We ran PET-MAD-S 1.6 (machine-learned potential) on MoNb2Si2 in P4/mbm and found that its atomic volume is 15.3 Å³ per atom. When Ga4PAsSb2 in Pmm2, No. 25 (-0.75% uniaxial strain parallel to [010]) is calculated with DFT-HSE06, the atomic volume is 25.0 Å³ per atom. When Ti2NbBi in P4/mmm, No. 123 is calculated with DFT (LDA), the atomic volume is 17.8 Å³ per atom. We ran MACE-MPA-0 (machine-learned potential) on TaNbCo6 in P4/mmm and found that its atomic volume is 12.2 Å³ per atom. We ran DFT-PBEsol on TaNb5Co2 in I4/mmm and found that its atomic volume is 15.7 Å³ per atom. We ran DFT-PBEsol on GaAlB2N4 in Amm2, No. 38 (ε_biax = -2.25% in the (001) plane) and found that its atomic volume is 8.0 Å³ per atom. When Cs6OTe2 in P-3m1, No. 164 is calculated with DFT-PBEsol, the atomic volume is 41.0 Å³ per atom. We ran optPBE-vdW on TaO in P4/nmm, No. 129 and found that its atomic volume is 11.8 Å³ per atom. In experiments on TaO (Fm-3m), the volume is 10.81 Å³/atom (diffraction). We ran r2SCAN+SOC on Sr2ThLi2Te5 in C2/m, No. 12 and found that its atomic volume is 32.8 Å³ per atom. We ran DFT-r2SCAN on η-AuSn4 in Ccce, No. 68 and found that its atomic volume is 25.5 Å³ per atom. Measurements on AuSn4 (Aea2) find a volume of 24.84 Å³/atom (diffraction). We ran DFT-r2SCAN on Au4In2Sn3BiSb2 in I-42m, No. 121 and found that its atomic volume is 25.8 Å³ per atom. When MgCdZn3SSe4 in Cm is calculated with DFT (LDA), the atomic volume is 23.0 Å³ per atom. We ran DFT-r2SCAN on Ca2Rh3Ni in R-3m (+1% uniaxial strain along [1-100]) and found that its atomic volume is 17.0 Å³ per atom. When MoCu3 in P63/mmc is calculated with r2SCAN+rVV10, the atomic volume is 12.5 Å³ per atom. When CaI2 in P-62m, No. 189 is calculated with DFT-PBEsol, the atomic volume is 33.1 Å³ per atom. When Y2O3 in Pbcn, No. 60 (external pressure of 20 GPa) is calculated with DFT-PBEsol, the atomic volume is 12.5 Å³ per atom. Experiment gives Y2O3 (Ia-3) at ambient pressure a volume of 14.87 Å³/atom (diffraction). We ran DFT-r2SCAN on SrCa3Pb6Ga2 in R3m, No. 160 and found that its atomic volume is 29.9 Å³ per atom. We ran DFT-HSE06 on Ga2Al2N3P in P3m1, No. 156 (external pressure of 5 GPa) and found that its atomic volume is 12.4 Å³ per atom. When In2GaAlP4 in P3m1, No. 156 (external pressure of 6 GPa) is calculated with DFT-r2SCAN, the atomic volume is 21.5 Å³ per atom. We ran HSE06+D3(BJ) on Hf3S4Te2 in P3m1 and found that its atomic volume is 23.5 Å³ per atom. We ran PET-OMat-S+D3(BJ) (machine-learned potential) on GaPSiSe in P3m1, No. 156 and found that its atomic volume is 21.7 Å³ per atom. When InGa4Sb5 in Imm2, No. 44 is calculated with DFT-PBEsol, the atomic volume is 29.7 Å³ per atom. When MnGe4S2Se3 in R3m is calculated with DFT-r2SCAN (remark: not the ground state), the atomic volume is 21.7 Å³ per atom. When MgB2F8 in C2/m, No. 12 is calculated with r2SCAN+D3(BJ), the atomic volume is 11.3 Å³ per atom.